Bi2S3O12 [C2/c, No. 15] / PBEsol+D3 (remark: doubtful: it includes the strain energy of another functional's geometry) / formation energy -1.52 eV/atom; vs observed: Bi2S3O12 (phase not stated): formation enthalpy = -2544.3 kJ/mol (298 K)
Ta2NbTe4 [Pm] / r2SCAN / formation energy -0.42 eV/atom
Ni2Al2Se5 [P-3m1, No. 164] / SCAN+rVV10 (remark: not the ground state; doubtful: it includes the strain energy of another functional's geometry) / formation energy -0.58 eV/atom
Mg3La4Sc [P4/mmm] / r²SCAN+D3(BJ)-ATM / formation energy -0.07 eV/atom
CuAl2O4 [Fd-3m] / PBEsol / formation energy -2.36 eV/atom; vs observed: formation enthalpy = -1824 kJ/mol (powder, DSC of the reaction with CO)
Fe5Pd7 [C2/m] / r²SCAN+rVV10 (remark: doubtful: it includes the strain energy of another functional's geometry) / formation energy -0.11 eV/atom
Cu8Ni4In3Sn [I4mm, No. 107] / SOGGA11 (remark: doubtful: it includes the strain energy of another functional's geometry) / formation energy -0.01 eV/atom
Zr2Se3Te [Cc, No. 9] / r²SCAN+D3(BJ) (remark: doubtful: it includes the strain energy of another functional's geometry) / formation energy -1.43 eV/atom
Li2RaGeTeSe3 [Cm, No. 8] / PET-MAD-S 1.6 (machine-learned potential) / formation energy -1.18 eV/atom
Ag3PdAu2Sn8 [Pm, No. 6] / r2SCAN / formation energy -0.06 eV/atom
Hf2Ta3Si4 [P21/c] / r2SCAN / formation energy -0.80 eV/atom
La2MnNiO6 [P21/c] / r²SCAN+rVV10 / formation energy -2.92 eV/atom
titanium digermanide (TiGe2) [P6222, No. 180] / LDA (remark: doubtful: it includes the strain energy of another functional's geometry) / formation energy -0.51 eV/atom
SnSSe [C2/m], sheet, 1 layer / SevenNet-l3i5+D3(BJ) (machine-learned potential) / formation energy -0.37 eV/atom
Sn2SiSe3S [Cm, No. 8] / PET-OMat-S (machine-learned potential) / formation energy -0.42 eV/atom
Ce2U2B3C5 [Pmm2, No. 25] / SCAN (remark: doubtful: it includes the strain energy of another functional's geometry) / formation energy -0.36 eV/atom
TaMoRhCo [Fmmm] / r2SCAN / formation energy -0.12 eV/atom
ScBi3S6 [R-3, No. 148] / PBEsol / formation energy -0.75 eV/atom
CaZnSiGeN4 [I-4, No. 82] / r2SCAN / formation energy -0.76 eV/atom
In2Ga2Te3S [Fmm2, No. 42] / MACE-MPA-0 (machine-learned potential) / formation energy -0.37 eV/atom
RbSc5Te7Se [Cm] / SOGGA (remark: doubtful: it includes the strain energy of another functional's geometry) / formation energy -1.25 eV/atom
Hf3UN4 [Pm-3m, No. 221] / LDA / formation energy -1.96 eV/atom
PbGeSn4S4TeSe [Cm, No. 8] / OFR2 (remark: doubtful: it includes the strain energy of another functional's geometry) / formation energy -0.36 eV/atom
Rb3RhH6 [Fm-3m, No. 225] / r²SCAN+rVV10 (remark: doubtful: it includes the strain energy of another functional's geometry) / formation energy -0.41 eV/atom